| crystal | symmetry | system | measured | functional | remark | result |
|---|---|---|---|---|---|---|
| CsKRb2Te2 | P-3m1, #164 | - | - | PBEsol | - | C13 5.52 GPa; C33 17.04 GPa; C44 8.13 GPa; Poisson's ratio (Voigt–Reuss–Hill average) 0.310; polycrystalline longitudinal sound velocity 2.336 km/s; transverse elastic wave velocity in the polycrystal 1.226 km/s |
| In2GaTe2Se | P-3m1, #164 | - | - | SevenNet-0 (machine-learned potential) | - | min. optical phonon freq. at Γ (imag. as negative) -45.79 cm^-1 |
| Al5Sb3O3 | Pmm2, #25 | - | - | HSE06 | - | atomic volume 23 A^3/atom |
| B2 CoAl | Pm-3m | - | - | LDA | without LO-TO splitting | top zone-centre optical mode 351 cm^-1 |
| bismuth oxytelluride (Bi2O2Te) | I4/mmm, #139 | - | - | r2SCAN | doubtful: the gap is so narrow that the bands may be crossed or inverted | theoretical E_g 0.1 eV |
| MgCd3SeTe3 | Pmm2, #25 | under uniaxial strain of -2% in the [010] direction | - | r2SCAN | doubtful | average high-frequency dielectric constant 6.602; directionally averaged long-wavelength refractive index 2.569 |
| AgAuIn2Se4 | I-4, #82 | - | - | r2SCAN | - | atomic volume 28 A^3/atom |
| Ga3AlP2Sb2 | Cmm2, #35 | - | - | mBJ | - | theoretical E_g 1.0 eV |
| Pb4CdSTe4 | R-3m, #166 | biaxially strained by +1.6% in the (0001) plane | - | MS-PBEl | - | theoretical E_g 0.6 eV |
| HgInGaTe4 | I-4, #82 | - | - | PBEsol | - | conduction-band effective mass 0.07 m₀ |
| Sc2CdSi2 | P4/mbm, #127 | - | - | HSE06 | - | theoretical E_g 0.0 eV |
| Pt2ZrTiS4Se4 | C2/m, #12 | - | - | HISS | - | theoretical E_g 1.1 eV |
| chalcopyrite magnesium silicon phosphide | - | under uniaxial strain of -1% in the [110] direction | unstrained MgSiP2 (chalcopyrite, I-42d): band gap = 2.34 eV (UV-vis-NIR transmittance) | HSE06 | - | theoretical direct band gap 2.044 eV |
| stannite-type copper zinc germanium selenide | - | shear strain of +3.6% between the [001] and [100] directions | - | LDA | - | energy relative to the unstrained structure 3.627 meV/atom; shear stress component 1.556 GPa |
| HfZr2Cu | P4/mmm, #123 | - | - | LDA | without LO-TO splitting | top zone-centre optical mode 185 cm^-1 |
| stannite-type Cu2HgGeS4 | - | under uniaxial strain of -1.5% in the [110] direction | unstrained Cu2HgGeS4 (I-42m): volume = 19.84 Å³/atom (diffraction) | r2SCAN | - | atomic volume 20 A^3/atom |
| GaAl2N3 | I4/mmm, #139 | - | GaAl2N3 (alloy, P63mc): band gap = 4.87 eV (film, optical transmittance and reflectance) | ωB97X | - | theoretical direct band gap 10.13 eV |
| Zr3TaN4 | Pmm2 | - | - | r²SCAN+SOC | - | E_f -1.7 eV atom⁻¹ |
| SnGeMoSiO6 | R3, #146 | - | - | rVV10 | - | E_f -1.9 eV atom⁻¹ |
| Ga2Al2P3As | P3m1 | - | - | LDA | - | min. optical phonon freq. at Γ (imag. as negative) 52.72 cm^-1 |
| silicon disulfide (SiS2) | Pna21, #33 | - | - | r²SCAN+D4 | - | theoretical direct band gap 3.637 eV |
| Sb2Ti4O11 | C2/m, #12 | - | - | PBEsol | - | conduction-band effective mass 1.35 m₀ |
| MgCdHgSe3 | Cm | - | - | LDA | - | harmonic mean of the directional hole effective masses 0.165 m₀ |
| potassium tribromide (KBr3) | P-1, #2 | - | - | HSE06 | - | E_f -1.0 eV atom⁻¹ |